Calculated properties

L21 Fe₂SnTi(110) surface, slab thickness = 8.4 Å; DFT-LDA; net spin moment 0.21 μB/atom
CoFe₂Ni (#44); r²SCAN; net spin moment 1.99 μB/atom
Cu3Au-type Ni₃Pt; GGA-PBEsol; net spin moment 0.59 μB/atom [observed: saturation moment per atom 0.415 μB (Cu3Au type, 0 K, ordered state)]
NbO₈TaTi₂ (#12); LAK; net spin moment 0.16 μB/atom
Co₂Pd(11-20) surface (#164), slab thickness = 3.8 Å; DFT-LDA; net spin moment 1.35 μB/atom
CoCu4 (C2/m), (100) surface, 11.0 Å film; GGA-PBEsol; net spin moment 0.29 μB/atom
Fe₂GaN (#4); GGA-PBE; net spin moment 0.48 μB/atom
Mn₂SeTe(11-20) surface (#160), slab thickness = 8.5 Å; GGA-PBEsol (remark: not the ground state); net spin moment 2.45 μB/atom
BrCrS, nanosheet; DFT-LDA; net spin moment 1.00 μB/atom
Co₄Fe₃MnP₄ (#6); GGA-PBEsol; net spin moment 0.73 μB/atom
hcp Ni; GGA-PBEsol; net spin moment 0.61 μB/atom [observed: Ni (Fm-3m): saturation moment per atom 0.6 μB (bulk value)]
AlMn₃ (#225); DFT-LDA (remark: not the ground state; doubtful: the run may have ended in a false, metastable or unconverged electronic or spin state); net spin moment 0.45 μB/atom
monoclinic Cr3Se4 (C2/m), (001) surface, 11.4 Å film; GGA-PBEsol; net spin moment 1.43 μB/atom
As₂Fe₂Rb(101) surface (#139), slab thickness = 3.6 Å; GGA-PBEsol; net spin moment 0.85 μB/atom
AlBiV (#151); AM05; net spin moment 0.18 μB/atom
Fe₂SiSn (#187); GGA-PBE; net spin moment 0.65 μB/atom
HgMn₂S₃(100) surface (#44), slab thickness = 8.1 Å; GGA-PBE; net spin moment 1.66 μB/atom
FeSn2 (I4/mcm), (101) surface, 10.2 Å film; WC (remark: not the ground state); net spin moment 0.60 μB/atom
NiO (Fm-3m), (110) surface, 7.3 Å film; GGA-PBEsol (remark: not the ground state; doubtful); net spin moment 0.31 μB/atom
BNiPb₂Ti₅ (#38); MS2; net spin moment 0.31 μB/atom
L12 Fe₃Ni(111) surface, slab thickness = 4.0 Å; GGA-PBE; net spin moment 2.17 μB/atom
L10 NiPt (#123); GGA-PBEsol; net spin moment 0.53 μB/atom [observed: Ni0.5Pt0.5 (alloy, Fm-3m): saturation moment per atom 0.22 μB (average moment per atom)]
Br₂Cr (#12); GGA-PBEsol (remark: not the ground state); net spin moment 1.33 μB/atom
Bi₂MnSe₂Te₂ (#166), nanosheet, N = 2 layers; PW91; net spin moment 0.71 μB/atom
Fe6AlAsN2 (I-42m); HSEsol; net spin moment 0.62 μB/atom
theophrastite (H₂NiO₂), nanosheet, N = 4 layers; rev-vdW-DF2; net spin moment 0.40 μB/atom
cubic perovskite F₃KNi; GGA-PBEsol; net spin moment 0.40 μB/atom
CuIrNi₂(110) surface (#47), slab thickness = 8.5 Å; DFT-LDA; net spin moment 0.18 μB/atom
CuMgO₃ (#148); r2SCAN+D3(BJ); net spin moment 0.20 μB/atom
F₆K₂MgNi (#123); DFT-LDA; net spin moment 0.20 μB/atom
Fe2PtNi (Pmmm), (110) surface, 6.4 Å film; GGA-PBEsol; net spin moment 1.70 μB/atom
Fe₂NiRu(110) surface (#123), slab thickness = 4.2 Å; GGA-PBEsol; net spin moment 1.43 μB/atom